Calculated properties

We ran DSH+SOC on IrPbNaH$_{6}$ (space group P3m1, trigonal) and found that its computed lowest direct band-gap energy E$_{dir}$ is 3.544 eV.
We ran HSE06 on Al$_{3}$InP$_{3}$As (space group P3m1, trigonal) and found that its formation energy is -0.58 eV/atom.
We ran HSE06 on Sr2ZnO3 (space group Immm) and found that its V/N is 14.6 Å³/atom.
When AlBa$_{2}$ (space group I4/mmm, tetragonal) is calculated with HSE06 (remark: without LO-TO splitting), the maximum zone-center phonon frequency (no LO-TO splitting) is 166 1/cm.
We ran r2SCAN on NiLaSi (space group I4$_{1}$md, tetragonal) and found that its electronic DOS in a window of about ±0.2 eV centered on the Fermi energy is 0.745 states/eV per atom.
We ran PBEsol on Ga$_{5}$InNPAs$_{4}$ (space group Pmm2, orthorhombic) and found that its lowest optical-branch frequency at the BZ center (negative for an imaginary mode) is 56.71 1/cm.
We ran r2SCAN on AlZnNi$_{3}$Ca (space group P2/m, monoclinic) (ε = -1.5% along [100], all other strain components zero) and found that its average distance from each atom to its closest neighbor is 2.513 Å, its minimum first-shell coordination distance d$_{min}$ of Zn is 2.530 Å and its maximum distance from Zn to its first-shell neighbors is 2.586 Å.
When Mg$_{2}$CaK$_{2}$Te$_{4}$ (space group C2/m, monoclinic) is calculated with MACE-MPA-0 (machine-learned potential), the formation energy is -1.17 eV/atom.
When TiTaC$_{2}$ (space group Pmmn, orthorhombic) is calculated with HSE06, the electronic DOS in a window of about ±0.2 eV centered on the Fermi energy is 0.227 states/eV per atom.
We ran r2SCAN+D3(BJ) on BZO (space group R-3, rhombohedral) and found that its V/N is 16.2 Å³/atom. In the lab, BaZrO3 (Pm-3m) shows a volume of 14.73 Å³/atom (diffraction).
We ran r2SCAN on Ag$_{4}$Au (space group I4/m, tetragonal) (external pressure of 2.5 GPa) (remark: without LO-TO splitting) and found that its maximum zone-center phonon frequency (no LO-TO splitting) is 155 1/cm.
When Sr3CaLi2 (space group P4/mmm) is calculated with LDA, the formation energy is 0.03 eV/atom.
We ran PBEsol on HgZn2CdSSe3 (space group Cm) (-1.5% biaxial strain in the (001) plane) and found that its V/N is 24.0 Å³/atom.
We ran PET-OMAD-S (machine-learned potential) on Ba$_{9}$Te$_{2}$Se (space group C2/m, monoclinic) and found that its Voigt–Reuss–Hill shear modulus is 5.84 GPa, its Hill Young's modulus E$_{H}$ is 15.00 GPa, its largest normal-mode wavenumber at the simulation cell's Brillouin-zone center is 121.0 1/cm, its ΔH$_{mix}$ relative to Ba$_{3}$Se (R-3m) and Ba$_{3}$Te (R-3m) is 3.313 meV per atom, its Poisson's ratio from the Hill-averaged bulk and shear moduli is 0.283 and its polycrystalline P-wave velocity is 2.188 km s⁻¹.
We ran optB88-vdW on RuHf$_{2}$ (space group I4/mmm, tetragonal) and found that its electronic DOS in a window of about ±0.2 eV centered on the Fermi energy is 0.975 states/eV per atom and its Fermi-surface average of v$_{F}$ is 3.407 10⁵ m/s.
When ZnPd$_{3}$ (space group Pm-3m, cubic) (+1.5% (001) biaxial strain) is calculated with PBEsol, the lowest optical-branch frequency at the BZ center (negative for an imaginary mode) is 129.0 1/cm.
We ran LDA on Mg2YPt2 (space group I4/mmm) and found that its computed E$_{g}$ is 0.00 eV.
We ran r2SCAN on Al$_{3}$Ru (space group Pm-3n, cubic) and found that its theoretical density is 5.239 g/cm3, its average distance from each atom to its closest neighbor is 2.506 Å, its unit-cell parameter a is 4.868 Å and its ⟨d$_{NN}$⟩ (Ru site, 12-fold coordination) is 2.721 Å.
We ran r2SCAN on B1 cadmium sulphide (under uniaxial strain of -1% in the [111] direction) and found that its strain energy is 0.737 meV per atom and its applied uniaxial stress (σ > 0 for tension) is -0.957 GPa.
When HgCdC$_{4}$N$_{4}$Se$_{2}$S$_{2}$ (space group C2, monoclinic) is calculated with PBEsol (remark: doubtful), the m$_{h}$* (harmonic average over directions) is 2.647 m₀.
When MgCd2ZnTe4 (space group R3m) is calculated with r2SCAN, the formation energy is -0.67 eV/atom.
We ran PBEsol on YScIn2N4 (space group P4/mmm) (remark: without LO-TO splitting) and found that its maximum zone-center phonon frequency (no LO-TO splitting) is 496 1/cm.
When Cu2HfP2 (space group P-3m1) (at 2 GPa) is calculated with r2SCAN-L, the computed E$_{g}$ is 0.00 eV.
When TiNaRb$_{2}$OF$_{5}$ (space group I4mm, tetragonal) is calculated with WC, the m$_{h}$* (harmonic average over directions) is 4.126 m₀.
We ran r2SCAN on magnesia (space group P4$_{2}$/mnm, tetragonal) (ε = -1.5% along [110], all other strain components zero) and found that its computed E$_{g}$ is 4.21 eV. In experiments on unstrained MgO (rock-salt, Fm-3m), the band gap is 8.0 eV (approximate value).
When Hg$_{3}$As$_{2}$Br$_{2}$ (space group P-1, triclinic) is calculated with GW (G₀W₀@HSE06), the computed E$_{g}$ is 1.57 eV.
We ran LDA on YBaSe$_{2}$F (space group P4/mmm, tetragonal) and found that its m$_{h}$* (harmonic average over directions) is 0.435 m₀.
When GaAl$_{3}$O$_{6}$ (space group Pc, monoclinic) is calculated with PBEsol, the total (electronic + ionic) dielectric constant is 13.4.
We ran PET-OMAD-S (machine-learned potential) on ZnPd$_{2}$Ca$_{2}$ (space group Immm, orthorhombic) and found that its compression modulus is 68 GPa.
We ran PBEsol on ZrHf$_{3}$S$_{8}$ (space group P2/m, monoclinic) (remark: doubtful: two programs disagree under PBEsol) and found that its V/N is 22.2 Å³/atom.
When AgY$_{2}$NaSe$_{4}$ (space group P2/m, monoclinic) (external pressure of 3 GPa) is calculated with DD-r2SCANH, the computed lowest direct band-gap energy E$_{dir}$ is 3.119 eV.
When GaAl$_{2}$Co$_{2}$Ir (space group I4/mmm, tetragonal) is calculated with HSE03, the computed E$_{g}$ is 0.00 eV.